Computed values

Compound	Space group	System	Theory	Remark	Result	measured
CoPt3GeSi3	Pm	-0.8% isotropic strain within the (010) plane	r2SCAN	-	volume per atom 14.4 Å³/atom	-
CaCoNiGe2	P42/mmc	-	r2SCAN	-	R(589 nm) 44.39 %; real refractive index (589 nm) 2.154; k (589 nm) 2.355; real refractive index (193 nm) 1.744; k (193 nm) 1.856	-
Nb4W2CoCu	R-3m	-	SevenNet-0 (machine-learned potential)	-	Hill shear modulus 28.30 GPa; modulus of elasticity (Hill average) 81.24 GPa; C11 252.3 GPa; C12 192.6 GPa; C13 180.4 GPa; C33 268.5 GPa	-
Nb2AlC MAX phase	-	under uniaxial strain of +2.4% in the [11-20] direction	MS-PBEl	-	average DOS within approximately ±0.2 eV of the Fermi level 0.387 states/eV per atom	-
RuNiCoGa	F-43m	-	MACE-MPA-0 (machine-learned potential)	-	Hill shear modulus 49.75 GPa; modulus of elasticity (Hill average) 137.6 GPa; C11 211.5 GPa; C12 187.2 GPa; C44 114.1 GPa; νH 0.383	-
Mg3Cu4In	I4/mmm	-	HSE06	without LO-TO splitting	highest Γ-point phonon frequency 282 1/cm	-
CoPS3	C2/m	-	r2SCAN+rVV10	-	a 5.732 Å; unit-cell edge length b 9.922 Å; c lattice constant 6.408 Å; volumetric mass density 3.551 g cm⁻³; ∠(a, c) of the conventional cell 107.2 degrees	a = 5.901 Å (on the paper's own axes)
TiNb2Ru4Al	R-3m	-2% isotropic strain within the (0001) plane	r2SCAN	-	a 4.280 Å; c lattice constant 21.93 Å; volumetric mass density 9.520 g cm⁻³; avg. NN distance rNN 2.629 Å; shortest Al–neighbor distance in the first coordination shell 2.634 Å; maximum first-shell bond length around aluminum 2.739 Å	-
BeO	P42/mnm	+2% isotropic strain within the (100) plane	PBEsol	-	E_onset (α = 10 μm⁻¹) 7.559 eV; R(589 nm) 7.570 %; real refractive index (589 nm) 1.759; k (589 nm) 0.000; real refractive index (193 nm) 1.976; k (193 nm) 0.000	unstrained BeO (hexagonal, P63mc): refractive index = 1.719 (293 K)
CaLaAuCd	F-43m	in the CaLaAuZn lattice	PBEsol	-	incompressibility 74 GPa	-
ordered PtSi0.25Ge0.75	Pm	+1% isotropic strain within the (100) plane	MACE-MPA-0 (machine-learned potential)	-	strain energy per atom 1.661 meV/atom; mean biaxial stress (tension positive) 1.627 GPa	-
Mo2S3	P21/m	ε_biax = +2.25% in the (001) plane, all other strains zero	PET-MAD-S 1.6 (machine-learned potential)	-	strain energy per atom 11.08 meV/atom; mean biaxial stress (tension positive) 4.492 GPa	-
Ru3CoAl4	I4/mmm	+1% isotropic strain within the (110) plane	r2SCAN	-	lattice strain Δd/d0 of the (110) planes -0.771 %	-
Mg4Pb	P-3m1	-	HSE06	-	average DOS within approximately ±0.2 eV of the Fermi level 0.317 states/eV per atom	-
Cd2HgS2Se	Imm2	-	PET-MAD-S 1.6 (machine-learned potential)	-	volume per atom 26.7 Å³/atom	-
K2NaLaF6	P4/mcc	-	MS1	-	electron effective mass 0.58 m_0	-
SnSb3	I4/mmm	-	revTPSS	doubtful	average electron speed at the Fermi level 9.059 10⁵ m/s	-
TiAu4	I4/m	+2% biaxial strain in the (001) plane	optPBE-vdW	doubtful: the average over energy may be far from the value at the Fermi level itself, and can even change the other way	average DOS within approximately ±0.2 eV of the Fermi level 0.652 states/eV per atom	-
Cd3AlGa2Bi3Te3	Cm	Cm order with 56% unlike pairs	r2SCANh	doubtful: it includes the strain energy of another functional's geometry	E_rel (reference: Cm ordering, 67% unlike pairs) -0.201 meV/atom	-
YTiZr6	P-6m2	on the lattice of ScTiZr6	SCAN+rVV10	-	average DOS within approximately ±0.2 eV of the Fermi level 0.692 states/eV per atom	-
BaCaMnO4	I4mm	under uniaxial strain of +1.5% in the [001] direction, other dimensions fixed	r2SCANh	-	largest local spin magnetic moment μ_spin 2.649 μB	-
TiVO3	R3c	-	r2SCAN	-	largest local spin magnetic moment μ_spin 2.130 μB	-
CsGaSe2	C2/c	-	SOGGA	-	enthalpy of formation -0.94 eV atom⁻¹	-
Ti2NbMo5	P42/mmc	-	PBEsol	-	average DOS within approximately ±0.4 eV of the Fermi level 0.945 states/eV per atom; energy relative to the ordered I4/mmm structure -1.152 meV/atom	-
Sc2Ir4SnGe	P4/nmm	-	r2SCAN	doubtful	average DOS within approximately ±0.4 eV of the Fermi level 0.174 states/eV per atom	-
LiAg3C4N4S4	P1	-	r2SCAN	-	theoretical smallest direct gap 3.246 eV	-
SnZnSe2	-	atomically thin sheet	PBEsol	doubtful	ionization potential 5.28 eV	-
C8H7BrO2	P-1	+2% isotropic strain within the (001) plane	rVV10	doubtful	hole eff. mass (directional harmonic avg.) 3.328 m_0	-
Co3Pt2PdNi6	Pmm2	-	EAM (force field)	-	volume per atom 11.7 Å³/atom	-
BeCdHgSe3	Cm	-	r2SCAN	-	enthalpy of formation -0.60 eV atom⁻¹	-
SnTe2	Pa-3	-3% isotropic strain within the (111) plane	PBEsol	doubtful	average DOS within approximately ±0.4 eV of the Fermi level 0.508 states/eV per atom	-
Sr2CaMgCu4As4	C2/m	-	r2SCAN	-	enthalpy of formation -0.80 eV atom⁻¹	-